compound & symmetry & system & observed & functional & remark & average volume per atom [Å³ per atom] \\
\hline
tetragonal Ru$_2$Ni & P4/nmm & -1% (100) biaxial strain & - & PET-MAD-S 1.6 (machine-learned potential) & - & 12.4 \\
tetragonal CuIn$_4$ & I4/mmm & [001] axis strained uniaxially by +3% & - & PET-MAD-S 1.6 (machine-learned potential) & doubtful: it relaxed to a cell whose proportions differ from the given one's by over 8% & 22.5 \\
YCd3 & Fm-3m & - & volume = 25.45 Å³/atom (diffraction) & optB88-vdW & - & 23.4 \\
trigonal KAgBr$_2$ & P$\bar{3}$m1 & - & - & r2SCAN & - & 29.3 \\
orthorhombic CsLuHf$_2$O$_6$ & Amm2 & under an applied pressure of 1.5 GPa & - & r2SCAN & - & 14.0 \\
monoclinic TaNb$_3$P$_4$ & Cc & 50% unlike-species pairs, Cc ordering & - & r2SCAN & - & 15.9 \\
orthorhombic Sn$_2$NF$_4$Cl & Pmmm & - & - & PBEsol & - & 20.2 \\
rhombohedral Si$_7$C$_6$Ge & R3m & - & - & LDA & - & 11.7 \\
cubic AgMgAuSn & F$\bar{4}$3m & - & - & SCAN & - & 18.7 \\
orthorhombic W$_3$MoSe$_6$Te$_2$ & Pmm2 & - & - & PBE+D3(BJ) & - & 21.0 \\
CuScO2 & P4/mmm & - & CuScO2 (P63/mmc): volume = 12.78 Å³/atom (11 K, diffraction) & PBE+D3(BJ) & - & 10.4 \\
Y2ScInN4 & C2/m & - & - & PBE & - & 13.5 \\